DFT results

formula, space group, case, expt., functional, remark, result
Mg3MnV8O16, Cm, -, -, r2SCAN, -, maximum site-projected spin moment 4.430 μ_B
SrCo9Ge4, I4/mcm, -, -, PBE, -, maximum site-projected spin moment 1.270 μ_B
LiCaCrF₆, P3̄1c, -, -, PBEsol, -, maximum site-projected spin moment 2.353 μ_B
MnTe, Fm-3m, +1% biaxial strain in the (111) plane, "unstrained MnTe (P63/mmc): ordered moment = 4.62 μB (single crystal, for Mn, 2 K, single-crystal neutron diffraction)", HSE06, not the ground state, maximum site-projected spin moment 4.547 μ_B
NaMnCu₂F₇, C2/c, -, -, PBE+U, -, maximum site-projected spin moment 4.650 μ_B
MnBr2, -, "sheet, on the lattice of FeBr2", -, LDA, -, maximum site-projected spin moment 4.387 μ_B
LaSb₂FeO₆, R3, at 2.5 GPa, -, PBEsol, -, maximum site-projected spin moment 3.896 μ_B
Gd2CuO4, I4/mmm, +3% biaxial strain in the (001) plane, -, PBE, -, maximum site-projected spin moment 6.771 μ_B; E_strained − E_unstrained 26.04 meV atom⁻¹; mean in-plane normal stress in the tension-positive convention 10.42 GPa
SrCa₃Fe₂O₆, Cm, -, -, PBE+U, -, maximum site-projected spin moment 3.680 μ_B
TaV2O6, P42nm, -, -, PBE+U, -, maximum site-projected spin moment 1.860 μ_B
murdochite-type Ni₆MnO₈, Fm3̄m, -, -, HSEsol, not the ground state, maximum site-projected spin moment 2.668 μ_B
HfTi2TaO8, Cmmm, -, -, LDA, -, maximum site-projected spin moment 0.000 μ_B
Ba₃CrMn₂O₉, R3m, -, -, r2SCAN, -, maximum site-projected spin moment 2.830 μ_B
CaMnAsBi, I4/mmm, -, -, r2SCAN, -, maximum site-projected spin moment 3.909 μ_B
NiAs-type manganese monoselenide, -, -2% biaxial strain in the (0001) plane, -, PBE0, -, maximum site-projected spin moment 4.374 μ_B
BaLa₂FeO₅, P4/mbm, -, -, r2SCAN, -, maximum site-projected spin moment 3.570 μ_B
VSe2, P-3m1, -, -, HSEsol, -, maximum site-projected spin moment 1.333 μ_B
RuBiFe2O6, R3, -, -, PBE+U, -, maximum site-projected spin moment 4.085 μ_B
MnCoVO₄, C2/m, -, -, r2SCAN, -, maximum site-projected spin moment 4.540 μ_B
beta-MnO2, P42/mnm, -, "ordered moment = 2.34 μB (rutile, for Mn, neutron scattering)", r2SCAN, not the ground state, maximum site-projected spin moment 2.807 μ_B
Ca₄Cr₆O₁₃, I4̄3m, -, -, PBE+U, -, maximum site-projected spin moment 2.960 μ_B
Sc₃NiB₄, Immm, -, -, PBE, -, maximum site-projected spin moment 0.000 μ_B
Sr₂HfMnO₆, P4/mmm, -, -, RPBE, not the ground state, maximum site-projected spin moment 2.736 μ_B
B20 manganese silicide, -, -, "ordered moment = 0.4 μB (cubic B20, for Mn, 0 K)", HSE06, -, maximum site-projected spin moment 1.212 μ_B
TlFeGaF₆, P4₂nm, -, -, PBE+U, -, maximum site-projected spin moment 3.790 μ_B
Bi₂FeAlO₆, R3, +3% biaxial strain in the (0001) plane, -, mBJ, not the ground state, maximum site-projected spin moment 4.119 μ_B
CoCl2, -, "sheet, +3.6% biaxial strain in its plane", -, r2SCAN, -, maximum site-projected spin moment 2.626 μ_B; E_strained − E_unstrained 16.60 meV atom⁻¹; average in-plane stress (tensile positive) 1.899 N/m
Ruddlesden–Popper dipotassium nickel tetrafluoride, -, -, "ordered moment = 2 μB (K2NiF4 type, for Ni)", PBEsol, -, maximum site-projected spin moment 1.572 μ_B
CaVMn₂O₇, Pmmn, -, -, PBE+U, -, maximum site-projected spin moment 2.900 μ_B
Gd₂Ir₃Ga₉, Cmcm, -, -, PBE+U, -, maximum site-projected spin moment 6.920 μ_B
GdTaP₂Cl₂, R3̄m, -, -, LDA+U, -, maximum site-projected spin moment 6.889 μ_B
FeZn5O6, Cm, -, -, HSE06, -, maximum site-projected spin moment 3.312 μ_B